Calculated properties

DFT (r2SCAN) run on In3Ga2P4Sb [R3m] finished: unit-cell edge length a = 4.131 angstrom, c = 51.18 angstrom, mass density = 4.804 g/cc, average nearest-neighbor distance ⟨dNN⟩ = 2.481 angstrom, d_min(Ga–first shell) = 2.370 angstrom, longest center-to-vertex distance in the Ga coordination polyhedron = 2.483 angstrom
r2SCAN+rVV10 run on I-copper tungsten sulfide finished: unit-cell edge length a = 5.393 angstrom, c = 10.12 angstrom, mass density = 4.956 g/cc, average nearest-neighbor distance ⟨dNN⟩ = 2.253 angstrom, average nearest-neighbor distance around Cu (CN = 4) = 2.303 angstrom; vs expt.: a = 5.444, c = 10.069 Å (powder XRD)
DFT (r2SCAN) run on TaIr2Au [Immm] finished: unit-cell edge length a = 4.047 angstrom, lattice constant b = 4.050 angstrom, c = 7.616 angstrom, mass density = 20.28 g/cc, average nearest-neighbor distance ⟨dNN⟩ = 2.778 angstrom, average nearest-neighbor distance around Au (CN = 12) = 2.807 angstrom
r2SCAN+rVV10 run on Mo1 S1 Se1 [Cm] finished: unit-cell edge length a = 12.94 angstrom, lattice constant b = 3.241 angstrom, c = 9.805 angstrom, mass density = 5.913 g/cc, average nearest-neighbor distance ⟨dNN⟩ = 2.441 angstrom, conventional unit-cell parameter β = 122.0 °
hybrid DFT (HSE06) run on ordered Sc₀.₅Ga₀.₅N [Cm], [010] axis strained uniaxially by -2% finished: unit-cell edge length a = 11.49 angstrom, lattice constant b = 3.316 angstrom, c = 6.095 angstrom, mass density = 4.776 g/cc, average nearest-neighbor distance ⟨dNN⟩ = 1.971 angstrom, d_min(Sc–first shell) = 2.039 angstrom
DFT (r2SCAN) run on HfTiZnIn [P4mm] finished: unit-cell edge length a = 2.988 angstrom, c = 8.204 angstrom, mass density = 9.214 g/cc, average nearest-neighbor distance ⟨dNN⟩ = 2.841 angstrom, d_min(Ti–first shell) = 2.753 angstrom, longest center-to-vertex distance in the Ti coordination polyhedron = 3.021 angstrom
DFT (r2SCAN) run on Na1 Rb1 S2 Zn1 [C2/c] finished: unit-cell edge length a = 8.077 angstrom, lattice constant b = 11.72 angstrom, c = 6.423 angstrom, mass density = 3.112 g/cc, average nearest-neighbor distance ⟨dNN⟩ = 2.626 angstrom, conventional unit-cell parameter β = 123.4 °
DFT (r2SCAN) run on As1 C2 Sb1 Sc4 [P6̄m2] finished: unit-cell edge length a = 3.419 angstrom, c = 13.58 angstrom, mass density = 4.836 g/cc, average nearest-neighbor distance ⟨dNN⟩ = 2.467 angstrom